1. PbSnO3 (space group C2/c), point defect N(O) (site 1 of 3), 1 out of 24: DD-RSH-CAM (remark: doubtful) calculated width of the largest electronic gap close to EF 2.384 eV [experiment: undoped PbSnO3 (Fd-3m): band gap 2.8 eV (powder, UV-vis diffuse reflectance)]
2. PdGeSe3 (space group C2/m), point defect Sb(Se) (site 1 of 3), 1 out of 18: PBEsol (remark: doubtful) calculated width of the largest electronic gap close to EF 0.363 eV
3. InAl3P3As (space group C2): DD-PBE0 calculated width of the largest electronic gap close to EF 1.588 eV, calculated occupied-unoccupied gap 1.588 eV
4. Mn2Cr3AlS8 (space group R-3m): HSE06 calculated width of the largest electronic gap close to EF 1.822 eV, calculated occupied-unoccupied gap 1.822 eV, maximum atom-resolved spin moment 4.391 μ_B
5. Rb2AgCrCl6 (space group Fm-3m), neutral point defect V(Ag), 40-atom host supercell: r²SCAN+rVV10 calculated width of the largest electronic gap close to EF 1.701 eV, calculated occupied-unoccupied gap 0.000 eV
6. In3Ga2AlAs6 (space group Pm): HSE03+SOC calculated width of the largest electronic gap close to EF 0.462 eV, calculated occupied-unoccupied gap 0.462 eV
7. rocksalt GaN, point defect Ca(Ga), 1 out of 16: HSE06 calculated width of the largest electronic gap close to EF 1.438 eV, calculated occupied-unoccupied gap 0.000 eV [experiment: undoped GaN (P63mc): band gap 3.44 eV (direct)]
8. HgZnSeTe (space group P-4m2), point defect Cd(Zn) (next to 4 Te), 1 out of 8: r2SCAN calculated width of the largest electronic gap close to EF 0.254 eV, calculated occupied-unoccupied gap 0.254 eV